r2SCAN run on Cr16H [P-4m2], non-spin-polarized finished: calculated band gap = 0.00 eV
the study of adsorption in HSE06+D4 (starting from r2SCAN's structures) run on ZrTh3Na8Te12 (26-1) [C2], slab: large finished: ΔE_ads(CO) at the HSE06-D4 level = -0.77 eV
PBEsol run on Ni3Sn-type lanthanum trialuminide finished: ΔE_f = -0.44 eV/atom [measured: formation enthalpy -176 kJ/mol, or -0.456 eV/atom (powder, direct calorimetry)]
PBEsol run on ThPd5AgLaS8 [Pmm2] finished: volume per atom = 18.9 Å3/atom